* orthorhombic CuCo5 (space group Cmmm): DFT (LDA) theoretical band gap 0.00 eV
* Mg2ScMoO6 (space group C2/m): DFT-PBEsol volume 10.9 Å³/atom
* monoclinic Pd6CoIn2 (space group C2/m): DFT-PBEsol theoretical band gap 0.00 eV
* Sc3Ga2Al3P8 (space group Cmm2), +1.6% biaxial strain in the (001) plane, other dimensions held: DFT-PBEsol mean electron mass 0.33 m_e
* orthorhombic CaGd2NiO5 (space group Immm): PET-OMat-S (machine-learned potential) volume 13.6 Å³/atom
* trigonal W3S2Se2Te2 (space group P3m1), at 0.5 GPa: CAM-B3LYP theoretical band gap 3.44 eV
* monoclinic EuMg5 (space group C2/m): DFT-PBEsol shortest distance from Mg to another atom 2.978 Å
* orthorhombic Hf3V2In3 (space group Immm): SOGGA theoretical band gap 0.00 eV
* orthorhombic NiPtSe2 (space group Pnnm): vdW-DF2 density of states within about 0.2 eV of the Fermi level 0.608 states/eV per atom
* rhombohedral Sb3Se4 (space group R-3m), -2.4% uniaxial strain along [11-20]: HSE06+D3(BJ) theoretical band gap 0.00 eV
* tetragonal Ta5WMo4 (space group P4/mmm): PBEsol+SOC density of states within about 0.2 eV of the Fermi level 0.679 states/eV per atom
* YZrPt2 (space group P4/mmm): LDA (VWN) density of states within about 0.2 eV of the Fermi level 0.894 states/eV per atom, mean Fermi velocity 4.273 10⁵ m/s
* trigonal NaLi2AcP2 (space group P-3m1), +1.6% uniaxial strain along [0001], other dimensions held: DFT-r2SCAN median energy of the optical transitions 4.334 eV
* monoclinic C28H14O6 (space group P2_1/c), at 8 GPa: DFT (LDA) theoretical band gap 0.32 eV
* tetragonal Au2LiSb (space group P4/mmm): WC theoretical band gap 0.00 eV
* triclinic C12H36Cl12O6S6Tc3 (space group P-1), at 3 GPa: BEEF-vdW theoretical band gap 1.20 eV
* rocksalt InP, -1.5% biaxial strain in the (001) plane, other dimensions held: PET-MAD-S 1.6 (machine-learned potential) energy relative to the unstrained cell 6.011 meV/atom, mean in-plane stress, positive in tension -3.242 GPa
* monoclinic C4H14I2CoN2O6 (space group P2_1/c): PBEsol+DMFT largest lasting moment of a d shell in the paramagnet 2.862 μB, largest instantaneous moment of a d shell 2.886 μB
* rhombohedral Al6C3N2 (space group R-3m), at 3 GPa: DFT-PBEsol volume 11.0 Å³/atom; vs lab value: Al6C3N2 (R-3m) at ambient pressure: volume 11.08 Å³/atom (diffraction)
* tetragonal ScMn2Ga4 (space group I4/mmm): DFT-HSE06 (remark: doubtful) energy of formation -0.30 eV/atom
* Ca3PdCu (space group P21/m): DFT-r2SCAN energy of formation -0.35 eV/atom
* cubic RuPdSb (space group F-43m): DFT-HSE06 (remark: without LO-TO splitting) top optical phonon 231 cm-1
* orthorhombic Ag7Ga (space group Fmmm): OFR2 energy of formation -0.01 eV/atom
* Y4BiS3 (space group I4/mmm): DFT-r2SCAN density 5.723 g/cm³, mean distance to the nearest neighbour 2.800 Å, lattice constant a 5.786 Å, lattice constant c 11.45 Å, mean distance from the Bi site to its 6 nearest neighbours 2.943 Å
* Rb2BaCd2Se4 (space group C2/m): MGGAC (remark: doubtful) hole mass (harmonic mean over directions) 1.087 m_e
* monoclinic Co2Cu3Au3 (space group P2/m): MACE-MPA-0 (machine-learned potential) energy of formation 0.15 eV/atom
* trigonal Ni4In3Sn2Sb (space group P3m1), -3.6% biaxial strain in the (0001) plane: PBEsol+DMFT largest lasting moment of a d shell in the paramagnet 0.036 μB, largest instantaneous moment of a d shell 0.958 μB, mass enhancement of the quasiparticles 1.156
* trigonal Ba3OS2 (space group P-3m1), P3m1 order with 17% unlike pairs: DFT-HSE06 energy relative to the P-3m1 order with 33% unlike pairs -1.091 meV/atom
* HfSnO4 (space group Pnc2): DFT-PBEsol density 8.332 g/cm³, mean distance to the nearest neighbour 2.030 Å, lattice constant a 5.207 Å, lattice constant b 4.860 Å, lattice constant c 5.689 Å, mean distance from the Sn site to its 7 nearest neighbours 2.253 Å
* orthorhombic BaPbTi2O6 (space group Amm2), +0.8% uniaxial strain along [010]: DFT-r2SCAN energy relative to the unstrained cell 0.410 meV/atom, uniaxial stress, positive in tension 1.677 GPa
* La2NiAlO6 (space group R-3): DFT-PBEsol volume 10.9 Å³/atom
* orthorhombic AuAg4 (space group Immm): SevenNet-l3i5 (machine-learned potential) shear modulus (Hill average) 21.70 GPa, Young's modulus (Hill average) 60.82 GPa, Poisson's ratio (Hill average) 0.402, longitudinal speed of sound in a polycrystal 3.383 km/s, transverse speed of sound in a polycrystal 1.371 km/s, elastic Debye temperature 176.1 K